Calculated properties

crystal & symmetry & case & experiment & method & remark & result \\
\hline
ordered CuAl$_{0.5}$Ga$_{0.5}$Te$_{2}$ & #7 & 2 + 2 superlattice & - & LDA & doubtful: it includes the strain energy of another functional's geometry & heat of formation -0.17 eV atom⁻¹ \\
MgCdY6Al4 & P4/mmm & 1 + 1 superlattice & - & HISS & - & density of electronic states g(E) within roughly 0.4 eV on either side of the Fermi level 0.394 states/eV per atom \\
AuMgB$_{4}$ & #191 & 1 + 1 superlattice & - & TM & - & heat of formation 0.24 eV atom⁻¹ \\
ZrSc$_{2}$O & #194 & - & - & TM & - & density of electronic states g(E) within roughly 0.4 eV on either side of the Fermi level 0.919 states/eV per atom \\
ordered PbHgS$_{1.5}$Se$_{0.5}$ & #160 & - & - & HSE06 & - & heat of formation -0.28 eV atom⁻¹ \\
Ca2MgH6 & P-3m1 & - & - & RPA@r2SCAN & - & heat of formation -0.46 eV atom⁻¹ \\
GaZnNi$_{2}$Pd$_{2}$Hf$_{2}$ & #115 & 1 + 1 superlattice & - & HSE06 & doubtful: it includes the strain energy of another functional's geometry & heat of formation -0.65 eV atom⁻¹ \\
Cu$_{3}$BaSi & #129 & - & - & MS-PBEl & - & calculated energy band gap 0.00 eV \\
LaRuIrAsSi & P4mm & 1 + 1 superlattice & - & r2SCAN+rVV10 & - & mean atomic volume 18.0 Å^3/atom \\
GaCuHf & #194 & - & - & r2SCAN+SOC & - & mean atomic volume 15.9 Å^3/atom \\
CuCoF$_{4}$ & #113 & 2 + 2 superlattice & - & PBEsol+DMFT & - & largest paramagnetic-state d-shell local moment at long times 2.909 μB; largest equal-time local magnetic moment of any d shell 2.924 μB \\
CuLaBaS$_{3}$ & #11 & - & - & HSE06 & - & heat of formation -1.91 eV atom⁻¹ \\
LuScNi2Al4 & Amm2 & 1 + 1 superlattice & - & SevenNet-l3i5 (machine-learned potential) & - & heat of formation -0.67 eV atom⁻¹ \\
AuCO$_{3}$ & #167 & - & - & AM05 & - & density of electronic states g(E) within roughly 0.4 eV on either side of the Fermi level 0.502 states/eV per atom \\
YbNi2As2 & I4/mmm & - & - & PET-OMat-S (machine-learned potential) & - & Hill shear modulus 37.15 GPa; polycrystalline Young's modulus (Hill) 100.8 GPa; second-order elastic constant C$_{11}$ 178.7 GPa; second-order elastic constant C$_{12}$ 66.88 GPa; second-order elastic constant C$_{13}$ 99.58 GPa; second-order elastic constant C$_{33}$ 171.0 GPa \\
monoclinic Cu$_{2}$GeS$_{3}$ & - & - & band gap = 1.65 eV (powder, 295 K, quantum-efficiency edge) & HSEsol & - & calculated energy band gap 1.13 eV \\
HfFeIrGa & F-43m & - & - & WC & - & density of electronic states g(E) within roughly 0.4 eV on either side of the Fermi level 0.326 states/eV per atom \\
SnCdPb$_{2}$S$_{4}$ & #10 & - & - & MACE-MPA-0 (machine-learned potential) & - & Debye temperature from elastic wave velocities 203.2 K \\
SnVO$_{4}$ & #65 & 1 + 1 superlattice & - & PBEsol+DMFT & - & largest paramagnetic-state d-shell local moment at long times 1.008 μB; largest equal-time local magnetic moment of any d shell 1.538 μB \\
MnZrGeC & #187 & - & - & PBEsol & - & mean atomic volume 13.2 Å^3/atom \\
CdI2-type HfTe$_{2}$ & - & - & - & r2SCAN+D3(BJ) & - & heat of formation -0.99 eV atom⁻¹ \\
AlIrBe$_{4}$ & #216 & - & - & r2SCAN & - & mean atomic volume 9.4 Å^3/atom \\
tetragonal GeP & - & - & - & r2SCAN+rVV10 & - & density of electronic states g(E) within roughly 0.4 eV on either side of the Fermi level 0.195 states/eV per atom \\
Ni2AlSi2 & P-3m1 & - & - & SevenNet-l3i5 (machine-learned potential) & - & second-order elastic constant C$_{44}$ 18.43 GPa; maximum phonon frequency at Γ (simulation cell) 413.9 cm⁻¹; Poisson's ratio (Hill) 0.405; aggregate compressional wave velocity V$_{P}$ 6.129 km s⁻¹; transverse sound velocity v$_{t}$ of the polycrystalline aggregate 2.455 km s⁻¹; Debye temperature from elastic wave velocities 354.7 K \\
CoFeMn$_{4}$Ge$_{2}$ & #115 & 1 + 1 superlattice & - & optB86b-vdW & doubtful: it includes the strain energy of another functional's geometry & heat of formation -0.16 eV atom⁻¹ \\
Sn$_{2}$Ir$_{2}$Li & #59 & - & - & r2SCAN & - & mean atomic volume 18.1 Å^3/atom \\
Al$_{4}$ScLa & #216 & 1 + 1 superlattice & - & SevenNet-0 (machine-learned potential) & - & heat of formation -0.49 eV atom⁻¹ \\
FeNi4Pt & Amm2 & - & - & GAM & - & density of electronic states g(E) within roughly 0.4 eV on either side of the Fermi level 0.933 states/eV per atom; spin polarisation near the Fermi level -64.82 %; largest atomic spin magnetic moment 3.076 μB \\
rock-salt TaC & - & - & bulk modulus = 283 GPa (rock salt, single crystal, from measured single-crystal elastic constants) & HSE06 & - & bulk modulus 353 GPa \\
Fe$_{2}$Ta$_{3}$ & #139 & - & - & r2SCAN & - & mean atomic volume 15.5 Å^3/atom \\
ordered Hf$_{0.5}$Ti$_{0.5}$W$_{2}$N & #99 & 1 + 1 superlattice & - & r2SCAN & - & calculated energy band gap 0.00 eV \\
GaMnB & #12 & - & - & PBEsol & - & transverse sound velocity v$_{t}$ of the polycrystalline aggregate 4.038 km s⁻¹; Debye temperature from elastic wave velocities 614.9 K \\